Simulation summary

Within LDA, Zn3P2 [Pn-3m] (remark: doubtful: it includes the strain energy of another functional's geometry) is found to have a ΔH_f of 0.02 eV atom⁻¹. Experiment gives Zn3P2 (P42/nmc) a formation enthalpy of -165.3 kJ/mol (298 K).
Within PBE, B11 CuTi (at a pressure of 1.5 GPa) (remark: without LO-TO splitting) is found to have a highest optical phonon frequency at Γ of 303 1/cm.
Within HSE06@PBE, SnSi₅C₆ [C2, no. 5] (biaxially strained by +2.4% in the (100) plane) is found to have a calculated band gap E_g of 2.27 eV.
CdPbSeTe [P3m1, no. 156] was studied in HSE06, where its calculated band gap E_g equals 0.80 eV.
InTe [R3m, no. 160] (biaxially strained by -1.2% in the (0001) plane) was studied in PBEsol+D3(BJ), where its calculated lowest direct bandgap equals 0.392 eV. When unstrained InTe (I4/mcm) is measured, the band gap is 0.22 eV (polycrystal, optical absorption).
WTi₅C₃ [Cm, no. 8] ([010]–[100] shear strain: +1.12%) was studied in PET-MAD-S 1.6 (machine-learned potential), where its total energy per atom referenced to zero strain equals 0.613 meV per atom and its shear stress equals 1.200 GPa.
NiCrCl₃Br₃ [R3, no. 146] was studied in rev-vdW-DF2, where its mean density of states in a window of roughly ±0.2 eV centred on E_F equals 0.778 states/eV per atom, its spin polarisation near the Fermi level equals -61.43 % and its maximum site-projected spin moment equals 2.753 μB.
Within r2SCAN, TlI [F4̄3m, no. 216] is found to have an atomic volume of 61.2 Å^3/atom. Measurements on TlI (Pm-3m) find a volume of 36.99 Å³/atom (diffraction).
Pb₃Sn₃P₈ [P6̄, no. 174] (at a pressure of 1 GPa) was studied in rSCAN, where its mean density of states in a window of roughly ±0.4 eV centred on E_F equals 0.478 states/eV per atom.
Within WC, zinc-blende Si₀.₅Sn₀.₅ (remark: without LO-TO splitting) is found to have a highest optical phonon frequency at Γ of 344 1/cm.
Within SevenNet-l3i5 (machine-learned potential), MgZn7Te8 [Pm] is found to have a lowest optical-branch frequency at the BZ center (negative for an imaginary mode) of 31.77 1/cm.
AlB2P2As [I-4m2] was studied in PBEsol, where its second-order elastic constant C13 equals 74.41 GPa, its second-order elastic constant C33 equals 247.8 GPa and its second-order elastic constant C44 equals 98.87 GPa.
Within PBEsol, PdY₂O₄ [I4/mmm, no. 139] is found to have an atomic volume of 12.7 Å^3/atom.
Within PBEsol, Ca2LaTaN4 [I-4m2] (at 6 GPa) is found to have a calculated band gap E_g of 0.00 eV.
Within SevenNet-0 (machine-learned potential), Ti₂MgS₂Se₂ [C2/m, no. 12] is found to have an atomic volume of 19.3 Å^3/atom.
Within PBEsol, SnC [P3m1] is found to have a theoretical density of 6.660 g cm⁻³, a nearest-neighbor distance averaged over all atoms of 1.972 Å, a lattice parameter a of 3.540 Å, a cell parameter along the c axis of 9.010 Å and an average distance from the Sn site to its first coordination shell of 2.198 Å.